Calculated properties

Calculations on Tl3TaSe4 in I-43m, No. 217 (with the lattice vectors of Tl3VSe4) with PBE yield an electron band mass of 0.62 m₀.
Calculations on InB5As6 in Amm2 (at 3 GPa) with GFN1-xTB (tight binding) (remark: doubtful: it relaxed to a cell whose proportions differ from the given one's by over 8%) yield a V/N of 16.2 A^3/atom.
With rev-vdW-DF2, we obtain for Nb3Ni3SnGeSi2 in Pm, No. 6 a V/N of 15.7 A^3/atom.
Calculations on ordered Mg0.5Hg0.25Zn0.25O in P4/mmm, No. 123 with MACE-MPA-0 (machine-learned potential) yield a formation energy per atom of -1.66 eV/atom.
Calculations on AlB5P6 in Amm2 with r²SCAN+D3(BJ) yield an electron band mass of 0.20 m₀.
Calculations on Cd5ZnS3Se3 in P3m1, No. 156 (-1% (0001) biaxial strain) with HSE06@PBE yield a theoretical smallest direct gap of 1.449 eV.
Calculations on ordered Ga0.5Al0.5Sb in Pmn21, No. 31 with LDA yield a formation energy per atom of -0.17 eV/atom.
Calculations on ordered Ge0.125Si0.875 in P-43m, No. 215 (-1.2% (001) biaxial strain) with LDA yield a minimum optical phonon frequency ω_min at the Γ point (imaginary modes negative) of 103.1 cm⁻¹.
Calculations on half-Heusler ScNiSb with PBEsol yield an a-axis length of 6.036 Å, a ρ_calc of 6.809 g/cm3 and a mean distance to the closest neighbouring atom of 2.614 Å. In the lab, it shows a = 6.065 Å (MgAgAs type (half-Heusler)).
With PET-OMat-S (machine-learned potential), we obtain for MgCu3O4 in P3m1 a V/N of 11.8 A^3/atom.
With r2SCAN, we obtain for a sheet of GeBiSbTe4 (remark: doubtful) a conduction band minimum below the vacuum level of 4.61 eV.
Calculations on SiC in P-6m2, No. 187 with PBE yield a V/N of 9.1 A^3/atom. In experiments on SiC (R3m), the volume is 10.33 Å³/atom (diffraction).
With PBEsol, we obtain for ScAlSi2O7 in C2 a theoretical smallest direct gap of 4.699 eV.
With MS2, we obtain for Cd2PbSe3 in I-4m2 a formation energy per atom of -0.44 eV/atom.
With MACE-MPA-0 (machine-learned potential), we obtain for BaSr2Sn3O9 in P4/mmm, No. 123 (-3% (001) biaxial strain) a V/N of 13.5 A^3/atom.
Calculations on Sr2CuO3 in Immm, No. 71 (+1.5% axial strain along [010] at fixed cross-section) with PBEsol+U yield an average DOS within approximately ±0.2 eV of the Fermi level of 0.121 states/eV per atom.
Calculations on YScTe2 in R-3m, No. 166 with SevenNet-0 (machine-learned potential) yield a modulus of rigidity (Hill average) of 20.71 GPa, a Young's modulus (Voigt–Reuss–Hill average) of 55.56 GPa, a C11 of 92.42 GPa, a C12 of 34.78 GPa, a C13 of 52.35 GPa and a C33 of 63.81 GPa.
Calculations on BaPbSn2O6 in Amm2, No. 38 (-1.6% (001) biaxial strain) with rev-vdW-DF2 yield a V/N of 13.9 A^3/atom.
Calculations on SbB7N8 in Cm, No. 8 with PBE+D3(BJ) yield a shortest bond length from B to its first coordination sphere of 1.427 Å and a longest center-to-vertex distance in the B coordination polyhedron of 1.473 Å.
With AM05, we obtain for PdNi in P-6m2, No. 187 (+0.75% (10-10) biaxial strain) a net magnetic moment μ of 0.54 Bohr magnetons per atom.
With PET-OMat-S (machine-learned potential), we obtain for ordered In1.5Al1.5N2P in Cm, No. 8 a bulk modulus K of 108 GPa.
With GFN1-xTB (tight binding), we obtain for alpha-Ti in P63/mmc, No. 194 (-0.8% (0001) biaxial strain) a minimum optical phonon frequency ω_min at the Γ point (imaginary modes negative) of 150.5 cm⁻¹.
With PBE, we obtain for TaSbO5 in P2/m a V/N of 14.1 A^3/atom.
With PBE+U, we obtain for Ni3Al2TiO8 in Pmc21, No. 26 an a-axis length of 3.082 Å, a b-axis lattice constant of 9.468 Å and a c-axis length of 10.11 Å.
With GFN1-xTB (tight binding), we obtain for CSi7 in Amm2, No. 38 (ε_[010] = +1%, uniaxial) a V/N of 19.1 A^3/atom.
Calculations on a two-dimensional (2D) nanosheet of Sn2ZrSe6 with HSE06@PBE yield a theoretical smallest direct gap of 1.659 eV.
Calculations on LaBi2TiO6 in P3m1, No. 156 with LDA+U yield a net magnetic moment μ of 0.09 Bohr magnetons per atom.
Calculations on hexagonal BaTiO3 in P63/mmc, No. 194 (ε_[0001] = +1%, uniaxial) with PBE yield an electron band mass of 0.72 m₀. In experiments on unstrained BaTiO3 (P4mm), the electron mass is 6.5 m_e.
With PBE, we obtain for AgGaO2 in P3m1, No. 156 an average vF of 1.279 10⁵ m/s.
With PET-OMat-S (machine-learned potential), we obtain for PdAu7 in Fm-3m a polycrystalline longitudinal sound velocity of 3.015 km s⁻¹, a transverse elastic wave velocity in the polycrystal of 0.908 km s⁻¹ and a Debye temperature ΘD from the average sound velocity of 118.5 K.
With optB88-vdW, we obtain for BiYO2Te in I4mm, No. 107 a theoretical VBM–CBM gap of 1.03 eV.
With WC, we obtain for face-centered cubic Cu a V/N of 11.3 A^3/atom. When it is measured, the volume is 11.81 Å³/atom (diffraction).